## AgBaZn6 [P4/mmm]
DFT (PBEsol) results
volume: 19.9 Å³/atom

## chalcopyrite silver aluminium diselenide, -1% uniaxial deformation along [001]
hybrid DFT (HSE06) results
volume: 24.7 Å³/atom
expt.: unstrained AgAlSe2 (I-42d): volume 23.83 Å³/atom (diffraction)

## α-niobium(IV) oxide [I41/a], at a pressure of 3 GPa
DFT (r2SCAN) results
volume: 11.6 Å³/atom
expt.: NbO2 (I41/a) at ambient pressure: volume 11.59 Å³/atom (diffraction)

## Cu2GaMnSe4 [C2]
DFT (PBEsol) results
volume: 21.3 Å³/atom

## C2InSnTa4 [P-6m2]
GAM results
volume: 15.4 Å³/atom

## BiIn6Ni2Pd [Pm]
SevenNet-0 (machine-learned potential) results
volume: 22.1 Å³/atom

## N4RuTi2Zr [P-6m2]
SevenNet-l3i5 (machine-learned potential) results
volume: 10.7 Å³/atom

## CoIr2PtSi5 [P3m1]
PET-OMat-S (machine-learned potential) results
volume: 15.1 Å³/atom

## Ag8Ti5V [Cmmm], +1.2% isotropic strain within the (001) plane
SevenNet-0 (machine-learned potential) results
remark: not the ground state
volume: 17.6 Å³/atom

## Cs2PSbZn2 [P-6m2], P-6m2 ordering, 0% unlike pairs
PET-OMAD-S (machine-learned potential) results
volume: 31.5 Å³/atom

## LiIrSi2O6 [R3]
DFT (PBEsol) results
volume: 8.6 Å³/atom

## Au2Ca3Sb4Zn2 [P-3m1], +1.2% isotropic strain within the (0001) plane
PET-MAD-S 1.6 (machine-learned potential) results
volume: 26.3 Å³/atom

## C2N2Se [Cmce], at a pressure of 4 GPa
rVV10 results
volume: 16.7 Å³/atom
expt.: C2N2Se (Pbca) at ambient pressure: volume 20.38 Å³/atom (diffraction)

## HfTiNbPb [P4mm]
HSE12 results
volume: 20.0 Å³/atom

## corundum-type V2O3 [R-3c], +1% biaxial strain in the (11-20) plane
r2SCAN+rVV10 results
volume: 10.0 Å³/atom
expt.: unstrained V2O3 (R-3c): volume 9.91 Å³/atom (diffraction)

## KLuO2 [P63/mmc], at a pressure of 20 GPa
DFT (PBEsol) results
volume: 12.8 Å³/atom